{"compound": "HfNb3Si2C6", "space_group": "P3m1", "method": "PET-OMAD-S (machine-learned potential)", "bulk modulus B [GPa]": 189}
{"compound": "ordered In₀.₇₅Ga₀.₂₅Se₀.₇₅S₀.₂₅", "space_group": "#156", "method": "PBE+D3(BJ)", "computed E_g [eV]": 0.48}
{"compound": "MoTiS₂Se₂", "space_group": "#156", "system": "uniaxial strain ε = +1.5% along [112̄0]", "method": "PBE+D3(BJ)", "strain energy per atom [meV atom⁻¹]": 1.842, "uniaxial normal stress (compression negative) [GPa]": 2.153}
{"compound": "indium monophosphide", "method": "PBEsol", "VRH Poisson's ratio": 0.293, "Vickers hardness (empirical model) [GPa]": 4.874, "speed of sound (longitudinal, polycrystalline) [km s⁻¹]": 4.800, "polycrystalline shear wave velocity [km s⁻¹]": 2.599, "θ_D^el [K]": 294.0, "measured": "Poisson's ratio 0.369 (zincblende, single crystal, 300 K, stress and transverse strain within {111} plane, from measured elastic constants, ultrasonic wave velocities), Knoop hardness 535 kgf/mm² (cubic, 298 K), longitudinal speed of sound 5.13 km/s (zincblende, 300 K), transverse speed of sound 3.1 km/s, Debye temperature 420 K"}
{"compound": "MoReTe4", "space_group": "C2/m", "system": "+2.4% uniaxial strain along [010], other dimensions held", "method": "rev-vdW-DF2", "DOS within ~0.4 eV of E_F [states/eV per atom]": 0.426, "uniaxial normal stress (compression negative) [GPa]": 2.368}
{"compound": "AgCd2CCl", "space_group": "Imma", "system": "Ima2 order", "method": "PET-OMAD-S (machine-learned potential)", "cell volume per atom [Å³/atom]": 17.8}
{"compound": "RuEu₂Ge₃", "space_group": "#194", "method": "PBE+U", "cell length a [Å]": 8.664, "c [Å]": 8.583}
{"compound": "ordered InGa₀.₅Al₀.₅S₃", "space_group": "#187", "method": "HSE06@PBE", "computed E_g [eV]": 1.02}
{"compound": "GaCrFeO₄", "space_group": "#74", "method": "PBE+U", "total magnetic moment per atom [μB per atom]": 0.14}
{"compound": "Li2BiGaO4", "space_group": "P-3m1", "method": "mBJ", "remark": "doubtful", "reciprocal of the direction-averaged inverse hole effective mass [m₀]": 4.535}
{"compound": "ZrHf₂Se₆", "space_group": "#164", "system": "under biaxial strain of -0.8% in the (0001) plane", "method": "SevenNet-0+D3(BJ) (machine-learned potential)", "cell volume per atom [Å³/atom]": 23.9}
{"compound": "Ni₃FeMn₂", "space_group": "#47", "system": "uniaxial strain ε = -3% along [100]", "method": "MEAM (force field)", "cell volume per atom [Å³/atom]": 11.5}
{"compound": "titanium(III) nitride", "system": "uniaxial strain ε = -2% along [001]", "method": "GFN1-xTB (tight binding)", "cell volume per atom [Å³/atom]": 9.1, "measured": "unstrained TiN (Fm-3m): volume 9.49 Å³/atom (diffraction)"}
{"compound": "Au₂O₃I", "space_group": "#166", "method": "SevenNet-0 (machine-learned potential)", "cell volume per atom [Å³/atom]": 17.8}
{"compound": "Mo₃Nb", "space_group": "#65", "method": "PBEsol", "crystal density [g/cm³]": 9.995, "mean nearest-neighbour distance [Å]": 2.702, "cell length a [Å]": 3.160, "b-axis length [Å]": 4.480, "c [Å]": 8.938, "mean first-shell distance at the Mo site [Å]": 2.875}
{"compound": "ordered Hf₀.₆Zr₀.₄C", "space_group": "#166", "system": "uniaxial strain ε = -1% along [0001]", "method": "PBE", "cell volume per atom [Å³/atom]": 12.5}
{"compound": "NiCr₃As₄", "space_group": "#164", "method": "LDA", "DOS within ~0.2 eV of E_F [states/eV per atom]": 0.733, "spin polarization near E_F [%]": 16.69, "largest on-site spin moment [Bohr magnetons]": 3.018}
{"compound": "ordered HgS₀.₅Se₀.₅", "space_group": "#166", "system": "in the Pb₂SSe lattice", "method": "TPSS", "DOS within ~0.2 eV of E_F [states/eV per atom]": 0.570, "Fermi velocity averaged over the Fermi surface [10⁵ m/s]": 3.913}
{"compound": "ordered Mg₀.₅Zn₀.₅O", "space_group": "#156", "method": "r2SCAN+D4", "computed E_g [eV]": 2.33, "measured": "Mg0.5Zn0.5O (alloy, P63mc): band gap 4.5 eV (film)"}
{"compound": "gallium mononitride", "method": "PBE", "cell length a [Å]": 3.218, "c [Å]": 5.242, "crystal density [g/cm³]": 5.917, "mean nearest-neighbour distance [Å]": 1.967, "shortest distance between gallium and a neighbouring atom [Å]": 1.967, "measured": "a = 3.189, c = 5.185 Å (wurtzite, 298 K), density 6.15 g/cm³ (wurtzite, 300 K)"}
{"compound": "ordered Sn₀.₅Ge₀.₅HfO₃", "system": "atomically thin sheet", "method": "PBE0@PBE", "computed E_g (direct) [eV]": 5.416}
{"compound": "ZrAl₆SrO₁₂", "space_group": "#5", "system": "under biaxial strain of -3% in the (100) plane", "method": "SevenNet-l3i5+D3(BJ) (machine-learned potential)", "cell volume per atom [Å³/atom]": 11.5}
{"compound": "PbHfBa₂O₆", "space_group": "#123", "method": "SevenNet-0 (machine-learned potential)", "elastic modulus C44 [GPa]": 68.70}
{"compound": "MoGe2", "space_group": "Pnma", "system": "+1.5% biaxial strain in the (001) plane", "method": "PBEsol", "cell length a [Å]": 6.417, "b-axis length [Å]": 3.486, "c [Å]": 8.484, "crystal density [g/cm³]": 8.441, "mean nearest-neighbour distance [Å]": 2.594, "min. Mo–1NN distance [Å]": 2.558, "measured": "MoGe2 (Pnma): a = 6.343, b = 3.451, c = 8.582 Å (diffraction, on the paper's own axes); unstrained MoGe2 (β, MoSi2 type, I4/mmm): density 8.91 g/cm³ (X-ray)"}
{"compound": "ordered Sn₀.₅Ge₀.₂₅Si₀.₂₅", "space_group": "#6", "system": "applied [010]–[100] shear of +3.6%", "method": "PBE", "mean nearest-neighbour distance [Å]": 2.547, "min. Sn–1NN distance [Å]": 2.616, "longest Sn bond length in the first coordination shell [Å]": 2.893}
{"compound": "TiNiCuCd", "space_group": "P4mm", "method": "PBE", "DOS within ~0.2 eV of E_F [states/eV per atom]": 0.480, "Fermi velocity averaged over the Fermi surface [10⁵ m/s]": 4.148}
{"compound": "Sn₂HfSiO₈", "space_group": "#47", "system": "under biaxial strain of -1% in the (001) plane", "method": "r2SCAN", "electron band mass [m₀]": 0.33}
{"compound": "silicon(IV) oxide", "space_group": "#180", "system": "uniaxial ε_[0001] = +3%, ε_⊥ = 0", "method": "TPSS", "electron band mass [m₀]": 0.53, "measured": "SiO2 (amorphous): electron mass 0.5 m_e (film, tunnelling effective mass, thermally grown thin oxide, Fowler-Nordheim tunnelling)"}
{"compound": "ordered ZnTe₀.₅Se₀.₅", "space_group": "#156", "method": "PBE", "electron band mass [m₀]": 0.08}
{"compound": "ordered Ba₀.₅Sr₀.₅TiS₃", "space_group": "#123", "method": "SevenNet-l3i5 (machine-learned potential)", "cell volume per atom [Å³/atom]": 22.3}
{"compound": "SnSi9", "space_group": "R3m", "method": "GFN1-xTB (tight binding)", "cell volume per atom [Å³/atom]": 22.8}
{"compound": "wurtzite ZnTe", "space_group": "P63mc", "method": "LDA", "shear modulus (VRH average) [GPa]": 25.86, "Hill-averaged Young's modulus [GPa]": 67.08, "elastic modulus C11 [GPa]": 92.14, "elastic modulus C12 [GPa]": 40.80, "elastic modulus C13 [GPa]": 30.04, "measured": "ZnTe (F-43m): shear modulus 23.4 GPa, Young's modulus 61.1 GPa"}